Calculated properties

## SrO4 (space group P2/m)
DFT-r2SCAN results
lattice parameter a: 3.456 Å
b: 3.505 Å
D_calc: 3.393 g/cm^3
average distance from each atom to its closest neighbor: 1.606 Å
angle between the a and c axes of the conventional cell: 95.19 °

## NbW3S4Se4 (space group Imm2)
r2SCAN+D3(BJ) results
lattice parameter a: 3.273 Å
b: 25.38 Å
unit cell dimension c: 5.665 Å
D_calc: 7.682 g/cm^3
average distance from each atom to its closest neighbor: 2.456 Å
shortest bond length from Nb to its first coordination sphere: 2.438 Å

## TiTa2Mo5 (space group I4/mmm), +0.8% uniaxial strain parallel to [110]
DFT-r2SCAN results
lattice parameter a: 6.383 Å
unit cell dimension c: 6.370 Å
D_calc: 11.38 g/cm^3
average distance from each atom to its closest neighbor: 2.750 Å
shortest bond length from Mo to its first coordination sphere: 2.750 Å
maximum first-shell bond length around molybdenum: 2.774 Å

## HfTiTa2Si8 (space group P2)
DFT-r2SCAN results
lattice parameter a: 4.855 Å
b: 8.402 Å
unit cell dimension c: 4.956 Å
D_calc: 7.651 g/cm^3
average distance from each atom to its closest neighbor: 2.555 Å
angle between the a and c axes of the conventional cell: 119.2 °

## TaPt2S2Se4 (space group P3m1), +1% uniaxial strain parallel to [11-20]
r2SCAN+D3(BJ) results
lattice parameter a: 3.592 Å
unit cell dimension c: 17.02 Å
D_calc: 8.252 g/cm^3
average distance from each atom to its closest neighbor: 2.485 Å
shortest bond length from Pt to its first coordination sphere: 2.406 Å
maximum first-shell bond length around platinum: 2.492 Å

## Ge2N2O (space group Imm2)
DFT-PBEsol results
lattice parameter a: 3.070 Å
b: 9.232 Å
unit cell dimension c: 4.878 Å
D_calc: 4.546 g/cm^3
average distance from each atom to its closest neighbor: 1.793 Å
shortest bond length from O to its first coordination sphere: 1.767 Å

## Fe4Sb4Se3S (space group P1), under an applied pressure of 20 GPa
DFT-r2SCAN results
lattice parameter a: 5.824 Å
b: 5.914 Å
unit cell dimension c: 5.921 Å
D_calc: 8.719 g/cm^3
average distance from each atom to its closest neighbor: 2.286 Å
shortest bond length from S to its first coordination sphere: 2.162 Å

## Al2SSe2 (space group I41md), at 2 GPa
DFT-HSE06 results
lattice parameter a: 6.863 Å
unit cell dimension c: 10.92 Å
D_calc: 3.151 g/cm^3
average distance from each atom to its closest neighbor: 2.273 Å
shortest bond length from S to its first coordination sphere: 2.197 Å
maximum first-shell bond length around sulfur: 2.197 Å

## Cs2H2Te (space group C2/c), +1% equibiaxial strain in (010)
DFT-HSE06 results
lattice parameter a: 11.22 Å
b: 6.194 Å
unit cell dimension c: 11.09 Å
D_calc: 3.642 g/cm^3
average distance from each atom to its closest neighbor: 2.542 Å
shortest bond length from Cs to its first coordination sphere: 3.676 Å

## NiPS3 (space group C2/m)
r2SCAN+rVV10 results
lattice parameter a: 5.799 Å
b: 10.04 Å
unit cell dimension c: 6.622 Å
D_calc: 3.346 g/cm^3
average distance from each atom to its closest neighbor: 2.112 Å
angle between the a and c axes of the conventional cell: 107.0 °
experiment: a = 5.81 Å (on the paper's own axes)

## Ge3Sc2Se3Te3 (space group R3m)
r2SCAN+rVV10 results
lattice parameter a: 3.935 Å
unit cell dimension c: 65.74 Å
D_calc: 5.240 g/cm^3
average distance from each atom to its closest neighbor: 2.713 Å
shortest bond length from Te to its first coordination sphere: 2.724 Å
maximum first-shell bond length around tellurium: 2.744 Å

## Sr3Al3Si2SbO14 (space group P321), -1.5% equibiaxial strain in (0001)
DFT-HSE06 results
lattice parameter a: 8.103 Å
unit cell dimension c: 5.074 Å
D_calc: 4.292 g/cm^3
average distance from each atom to its closest neighbor: 1.807 Å
shortest bond length from Sb to its first coordination sphere: 1.972 Å
maximum first-shell bond length around antimony: 1.972 Å

## HfMn2As2 (space group I4/mmm), -1% equibiaxial strain in (110)
DFT-r2SCAN results
lattice parameter a: 3.997 Å
unit cell dimension c: 9.161 Å
D_calc: 9.947 g/cm^3
average distance from each atom to its closest neighbor: 2.423 Å
shortest bond length from Hf to its first coordination sphere: 3.040 Å
maximum first-shell bond length around hafnium: 3.365 Å

## PdPt2AgO6 (space group Cmmm), +0.8% biaxial strain in the (001) plane
DFT-r2SCAN results
lattice parameter a: 7.287 Å
b: 10.43 Å
unit cell dimension c: 3.111 Å
D_calc: 9.844 g/cm^3
average distance from each atom to its closest neighbor: 2.043 Å
shortest bond length from Ag to its first coordination sphere: 2.317 Å

## Ge2Si3C7 (space group Amm2), under an applied pressure of 3 GPa
r2SCAN+rVV10 results
lattice parameter a: 6.321 Å
b: 2.902 Å
unit cell dimension c: 16.47 Å
D_calc: 3.446 g/cm^3
average distance from each atom to its closest neighbor: 1.614 Å
shortest bond length from Ge to its first coordination sphere: 1.773 Å

## CoPt3 (space group P4/mmm)
DFT-PBEsol results
lattice parameter a: 2.713 Å
unit cell dimension c: 7.600 Å
D_calc: 19.12 g/cm^3
average distance from each atom to its closest neighbor: 2.627 Å

## MgBeZn2S4 (space group I-42m)
DFT-r2SCAN results
lattice parameter a: 5.374 Å
unit cell dimension c: 10.43 Å
D_calc: 3.222 g/cm^3
average distance from each atom to its closest neighbor: 2.220 Å

## MgAgAlSe3 (space group Cm)
DFT-HSE06 results
lattice parameter a: 13.78 Å
b: 4.062 Å
unit cell dimension c: 6.030 Å
D_calc: 4.327 g/cm^3
average distance from each atom to its closest neighbor: 2.451 Å
angle between the a and c axes of the conventional cell: 115.8 °

## Ga4Al4AsPSb6 (space group Cm), under an applied pressure of 3 GPa
DFT-r2SCAN results
lattice parameter a: 28.59 Å
b: 4.177 Å
unit cell dimension c: 7.231 Å
D_calc: 4.861 g/cm^3
average distance from each atom to its closest neighbor: 2.527 Å
shortest bond length from Sb to its first coordination sphere: 2.587 Å

## V2S5 (space group P21/m)
r2SCAN+D3(BJ) results
lattice parameter a: 7.501 Å
b: 4.464 Å
unit cell dimension c: 8.379 Å
D_calc: 3.106 g/cm^3
average distance from each atom to its closest neighbor: 2.151 Å
angle between the a and c axes of the conventional cell: 91.94 °
experiment: V2S5 (phase not stated): density 3 g/cm³ (288 to 298 K)

## NaLaTi2O6 (space group P4/mmm)
DFT-r2SCAN results
lattice parameter a: 3.866 Å
unit cell dimension c: 7.827 Å
D_calc: 5.019 g/cm^3
average distance from each atom to its closest neighbor: 2.084 Å
shortest bond length from Na to its first coordination sphere: 2.734 Å
maximum first-shell bond length around sodium: 2.842 Å

## Fe5Pt4Ni (space group P4/mmm), +0.75% uniaxial strain parallel to [001]
DFT-PBEsol results
lattice parameter a: 2.653 Å
unit cell dimension c: 18.44 Å
D_calc: 14.31 g/cm^3
average distance from each atom to its closest neighbor: 2.606 Å
shortest bond length from Fe to its first coordination sphere: 2.498 Å
maximum first-shell bond length around iron: 2.667 Å

## ScInGa2O6 (space group Imm2)
DFT-r2SCAN results
lattice parameter a: 3.299 Å
b: 23.82 Å
unit cell dimension c: 5.736 Å
D_calc: 5.823 g/cm^3
average distance from each atom to its closest neighbor: 1.976 Å

## C4H2N2O4 (space group P21/c), at 4.5 GPa
r2SCAN+D3(BJ) results
lattice parameter a: 4.771 Å
b: 8.363 Å
unit cell dimension c: 6.092 Å
D_calc: 2.326 g/cm^3
average distance from each atom to its closest neighbor: 1.152 Å
shortest bond length from C to its first coordination sphere: 1.210 Å
experiment: C4H2N2O4 (P21/c): a = 5.163 Å (single crystal, 293 K, single-crystal X-ray diffraction, on the paper's own axes)